DFT results

Q: What does DFT-PBE give for monoclinic Ag2PbO2 (silver plumbite) (C2/c) (ε_biax = -4.5% in the (001) plane)?
A: The volume is 17.8 Å³/atom.
Experimentally, unstrained Ag2PbO2 (C2/c) has a volume of 17.34 Å³/atom (diffraction).

Q: What does PET-OMat-S (machine-learned potential) give for hexagonal NbCrN2 (P-6m2)?
A: The shear modulus (Hill average) is 165.2 GPa, the Young's modulus (Hill average) is 410.0 GPa, the elastic constant C11 is 460.3 GPa, the elastic constant C12 is 148.5 GPa, the elastic constant C13 is 127.2 GPa and the elastic constant C33 is 670.6 GPa.

Q: What does DFT-PBEsol give for trigonal ordered Mg0.5Zn0.5O (P3m1) (ε_biax = +1% in the (0001) plane)?
A: The volume is 12.0 Å³/atom.

Q: What does DFT (r2SCAN) give for monoclinic VMn3P4O16 (Pm)?
A: The largest spin moment on one atom is 4.380 μB.

Q: What does DFT (LDA) give for Al2AsBi (R3m)?
A: The lowest optical phonon at the zone centre (negative if imaginary) is 47.03 cm⁻¹.

Q: What does PBE+D3(BJ) give for orthorhombic CdZnH2F2 (Cmmm) (remark: doubtful)?
A: The hole mass (harmonic mean over directions) is 0.640 m_e.

Q: What does PET-OMAD-S (machine-learned potential) give for tetragonal ordered Hf0.75Zr0.25O2 (P-4m2) (ε_biax = -1.2% in the (001) plane)?
A: The volume is 10.7 Å³/atom.

Q: What does DFT-PBEsol give for cubic Na2RbBiI6 (Fm-3m)?
A: The volume is 52.0 Å³/atom.

Task: estimate the DFT-PBEsol result for a 2D slab of ZrNCl (zirconium chloronitride) (uniaxial ΔL/L_0 = +1.5% along the in-plane direction orthogonal to a shortest lattice vector).
Answer: energy relative to the unstrained cell 1.474 meV/atom and uniaxial stress, positive in tension 1.877 N/m

Q: What does DFT-PBE give for Pb3Zr2TiO9 (Amm2) (-1.5% biaxial strain in the (001) plane, other dimensions held)?
A: The mean distance to the nearest neighbour is 2.058 Å, the shortest distance from Zr to its first shell of neighbours is 1.988 Å and the longest distance from Zr to its first shell of neighbours is 2.258 Å.

Q: What does PET-OMAD-S (machine-learned potential) give for Ga3V3N8 (P-6)?
A: The shear modulus (Hill average) is 41.41 GPa, the Young's modulus (Hill average) is 114.2 GPa, the elastic constant C11 is 208.2 GPa, the elastic constant C12 is 136.1 GPa, the elastic constant C13 is 113.7 GPa and the elastic constant C33 is 277.1 GPa.

Task: estimate the DFT (r2SCAN) result for tetragonal MnO (manganese monoxide) (I-4m2).
Answer: net moment 0.00 μB/atom

Task: estimate the revPBE+D3(BJ) result for Ga2NP (P3m1).
Answer: volume 15.9 Å³/atom

Q: What does DFT-PBEsol give for gamma-SnF2 (P41212) (+3% uniaxial strain along [001])?
A: The volume is 17.7 Å³/atom.
Experiment gives unstrained SnF2 (P212121) a volume of 18.11 Å³/atom (diffraction).

Task: estimate the DFT-PBEsol result for Ba2FeNbO6 (P4/mmm) (remark: not the ground state).
Answer: transverse speed of sound in a polycrystal 3.659 km/s and elastic Debye temperature 513.3 K

Task: estimate the MACE-MPA-0 (machine-learned potential) result for tetragonal MnCoSn4 (I422).
Answer: volume 19.5 Å³/atom